ordered Mg₀.₇₅Zn₀.₂₅Se (space group P4̄3m) | strained cells' levels (r2SCAN, without spin-orbit coupling) | deformation potential constant for holes 1.2 eV
BaO₆Ta₂ (space group P3̄1m) | Boltzmann equation in r2SCAN | relative coherence contribution to the lattice thermal conductivity at room temperature (BTE, r2SCAN) 8.34 % | lattice thermal conductivity anisotropy ratio κ_max/κ_min at room temperature (BTE, r2SCAN) 2.08 | lowest directional κL at room temperature (r2SCAN) 1.81 W/(m K) | r2SCAN BTE mode-averaged phonon linewidth normalized by frequency at room temperature 2.92 % | BTE-calculated mean phonon thermal conductivity κph at room temperature using the r²SCAN functional 3.12 W/(m K)
SrZnO2 (space group Pnma) | HSE06 | calculated direct band gap 3.85 eV | calculated Eg^SOC 3.85 eV; vs observed: SrZnO2 (Pnma): band gap = 3.95 eV (nanostructure, optical absorption edge)
CoLa₂Sb₄ (space group P4̄m2) | r2SCAN | width of the spectral range with hyperbolic behavior 0.21 eV | CIE 1976 a,b chroma 9 | CIE 1976 lightness (L*) 73 | a* (+ red, − green) 4 | CIE 1976 colour parameter b* 8 | smallest principal plasma frequency ħω_p 0.88 eV
GeO₅Sr₃ (space group I4/mcm) | r2SCAN0 (remark: without LO-TO splitting) | highest Γ-point phonon frequency 830 cm^-1
chalcopyrite CuGaTe2 (space group I-42d), temperature: 300 | r2SCAN+rVV10 | r2SCAN BTE lattice thermal conductivity along c at room temperature 13.07 W/(m K); vs observed: thermal conductivity = 0.064 W/(cm K) (chalcopyrite)
SrBiO3 (space group P21/c), temperature: 300 | PBEsol | κL in the highest-conductivity direction (BTE, PBEsol, 300 K) 1.85 W/(m K) | average κL at room temperature without isotope scattering (PBEsol, phonon BTE) 1.78 W/(m K) | PBEsol-BTE ratio of four-phonon to total scattering for heat-transporting modes at room temperature 18.6 % | PBEsol BTE phonon MFP at 50% thermal conductivity accumulation at room temperature 18.7 nm | κL along a at room temperature (PBEsol, phonon BTE) 1.81 W/(m K) | PBEsol phonon thermal conductivity in the b direction at room temperature from Boltzmann transport theory 1.72 W/(m K)
CGaZr₃ (space group Cmcm) | r2SCAN | D_calc 6.62 g/cm³ | signed distance to the hull of all other phases (positive above) -27 meV per atom | cohesive energy Ec 6.28 eV per atom | DOS at EF 0.63 per eV per atom